Computed values

β-Ga₂O₃, (100) surface plane, 18.2 Å thick film by HSE06@PBE → theoretical band gap 3.65 eV [measured: bulk Ga2O3 (β, C2/m): optical gap 4.7 eV (single crystal, (100) face, UV transmission)]
orthorhombic KAgAlF₅ [Pmmm] by HSE06@PBE → theoretical band gap 5.27 eV
tetragonal HfCo₂Si [P4/mmm], (110) surface plane, 5.9 Å thick film by GGA-PBEsol → theoretical band gap 0.00 eV
hexagonal Ni₆MoSi₆ [P6/mmm], (101̄1) surface plane, 3.7 Å thick film by GGA-PBE → theoretical band gap 0.00 eV
orthorhombic InGaAlP₃ [Imm2], (010) surface plane, 4.0 Å thick film by HSE06@PBE → theoretical band gap 2.48 eV
Ga2TeSe [P3m1], sheet, 2 layers by PBEsol+D3(BJ) → theoretical band gap 1.03 eV [measured: GaTe0.5Se0.5 (alloy, monoclinic, C2/m): band gap 1.8 eV (nanostructure, photoluminescence)]
monoclinic YCl₃ [C2/m] by vdW-DF-cx → theoretical band gap 4.48 eV
monoclinic In₄Al₂P₃As₃ [Cm] by B3LYP → theoretical band gap 1.73 eV
NiAs-type NiSb by GGA-PBE → theoretical band gap 0.00 eV
tetragonal AlBP₂ [P4̄m2] by HSE06@PBE → theoretical band gap 1.44 eV
IrSi2 [Fm-3m], (111) surface, 9.8 Å film by r²SCAN → theoretical band gap 0.00 eV
rhombohedral In₂AlGaO₆ [R3] by r2SCAN+D3(BJ) → theoretical band gap 2.87 eV
AgCuAl2 [Pmmm], (110) surface, 10.2 Å film by LDA → theoretical band gap 0.00 eV
Zn2InGa3Te8 [C2] by HSEsol → theoretical band gap 1.68 eV
CuAu-ordered Ga2AsP [P-4m2] by PW91 → theoretical band gap 0.75 eV [measured: Ga2AsP (alloy, F-43m): band gap 2.0 eV (300 K)]
trigonal SnHf₃O₈ [P3m1] by HSE06 → theoretical band gap 5.48 eV